DFT results

crystal	space group	experiment	method	remark	theoretical band gap [eV]
GeSb4Se7	P-3m1	-	HSE06+D3	without spin-orbit coupling	0.11
SrSmAlO4	I4mm	-	DFT-HSE06	4f levels left out	4.93
BiScO4	P2/c	-	DFT-HSE06	-	2.60
ordered Hg₀.₂Cd₀.₈Te	R3m, no. 160	Hg0.2Cd0.8Te (alloy, F-43m): band gap = 1.05 eV (300 K, optical transmission)	DFT-HSE06	-	1.03